We ran PET-OMAD-S (machine-learned potential) on WMoGe2Si2 [Amm2] (+2% biaxial strain in the (001) plane) and found that its strain energy E_s is 14.40 meV atom⁻¹ and its mean in-plane stress (negative in compression) is 7.915 GPa.
We ran PET-OMat-S (machine-learned potential) on Al2Ni3Ti3 [Pm] and found that its bulk modulus B is 128 GPa.
We ran PBEsol on Al4TeSeO2 [Fmm2] and found that its computed electronic band gap is 0.0 eV.
Experiment gives HgPSe3 (C2/c) a volume of 25.06 Å³/atom (diffraction). When HgPSe3 [C2/m] is calculated with PET-MAD-S 1.6+D3(BJ) (machine-learned potential), the cell volume per atom is 25 A^3/atom.
When ordered BaCd0.5Hg0.5O2 [Pmn21] is calculated with MACE-MPA-0 (machine-learned potential), the cell volume per atom is 18 A^3/atom.
We ran LAK on Ti6CN5 [P2/m] (+3% uniaxial strain along [010], other dimensions held) and found that its computed electronic band gap is 0.0 eV.
We ran PBEsol on LaCoPS [P4/nmm] and found that its density is 6.171 g cm⁻³, its avg. NN distance r_NN is 2.526 Å, its unit-cell parameter a is 3.818 Å, its length of lattice vector c is 9.633 Å and its average of the 4 shortest interatomic distances from the Co site is 2.233 Å.
We ran LDA on Suzuki-type MnNa6Cl8 (+3% uniaxial strain parallel to [110]) and found that its max. atomic spin moment m_s is 4.575 μ_B.